Sc(CH3PO3)F·H2O (P212121): calculated and measured properties

Volume. Measurements give 10.21 Å³/atom (93 K, diffraction). Calculations give 9.83 Å³/atom with r2SCAN+rVV10 and 10.23 Å³/atom with r2SCAN meta-GGA.